Calculated properties

formula	space group	system	experimental value	method	remark	calculated band gap [eV]
HfWC2	Fd-3m	-	-	PBE	-	0.00
ordered TiPtSi0.5Ge0.5	P-4m2	ε_[100] = -1.2%, uniaxial	-	GW (G₀W₀@PBEsol)	-	1.20
TiSi3O8	Cmmm	-	-	GW (G₀W₀@PBE)	-	4.07
HfV3Si4	Pmm2	+2% (100) biaxial strain	-	PBEsol	-	0.00
NaP2SbSe6	C2	-	-	PBEsol+D3	-	1.19
L12 Ti3Al	Pm-3m	-	Ti3Al (P63/mmc): band gap = 0 eV (metallic, no gap)	PBEsol	-	0.00
PbZnSe2	-	2D form, ε_biax = +1.5% in plane	-	PBE0@PBE	-	2.19
sodium sulphate-V	-	-	-	HSE06@PBE	-	7.35
ordered InTe0.5S0.5	Ima2	-	-	PBE	doubtful: the gap is so narrow that the bands may be crossed or inverted	0.05
MoSSe	P-3m1	-	MoSSe (P3m1): optical gap = 1.78 eV (film, 1 layer, 0 K, photoluminescence of the neutral exciton)	PBE+D3(BJ)	-	0.68
TaAl3	P4/mmm	-	TaAl3 (I4/mmm): band gap = 0 eV (metallic, no gap)	PBEsol	-	0.00
ordered Cd2P3I0.5Cl0.5	C2	-0.8% (010) biaxial strain	-	PBE0@PBE	-	2.55